crystal; space group; system; functional; remark; result; measured
NbTaAg2O6; #146; +4.5% biaxial (0001) strain at constant perpendicular cell length; HSE06@PBE; -; theoretical bandgap 3.69 eV; -
SnGe2Si3N8; Pm; +2.4% biaxial strain in the (001) plane; MACE-MPA-0 (machine-learned potential); -; "ΔE vs. the undeformed cell 11.12 meV per atom; direction-averaged in-plane stress σip (positive for tension) 5.743 GPa"; -
Co3Rh; #187; pressure: 10 GPa; CHGNet 0.3.0 (machine-learned potential); -; mean atomic volume 11.4 Å^3/atom; -
WCl6; #229; -0.5% (001) biaxial strain; rev-vdW-DF2; -; mean atomic volume 34.2 Å^3/atom; unstrained WCl6 (R-3): volume 25.50 Å³/atom (diffraction)
Hf2CB; #166; -; GGA-PBEsol; -; ΔHf -0.79 eV/atom; -
PdAuSn8; C222; +3.38% shear strain between [001] and [100]; GGA-PBE; -; "mean NN distance 2.839 Å; shortest bond length from Au to its first coordination sphere 2.882 Å; longest Au bond length in the first coordination shell 2.952 Å"; -
Pb2AlNbO6; P4/mmm; +1% biaxial strain in the (001) plane; GGA-PBEsol; -; "ΔE vs. the undeformed cell 2.687 meV per atom; direction-averaged in-plane stress σip (positive for tension) 3.505 GPa"; -
TiHf2CN2; #139; -; MACE-MPA-0 (machine-learned potential); -; ΔHf -1.57 eV/atom; -
Al4TeSe2S; -; two-dimensional crystal, isotropic in-plane strain of +3%; GGA-PBE; -; theoretical bandgap 1.67 eV; -
Al2PSb; #115; under +2.4% shear between [110] and [001]; GGA-PBEsol; without LO-TO splitting; highest-frequency Γ mode without LO–TO splitting 384 cm-1; -
Pt2STe; -; two-dimensional crystal, uniaxially strained by -1% along a shortest lattice vector; GGA-PBEsol; doubtful; E_vac − EF 4.61 eV; -
AgBa2Sb; #225; +1% (110) biaxial strain; r2SCAN meta-GGA; -; lowest optical phonon frequency at Γ (imaginary shown as negative) 53.26 cm-1; -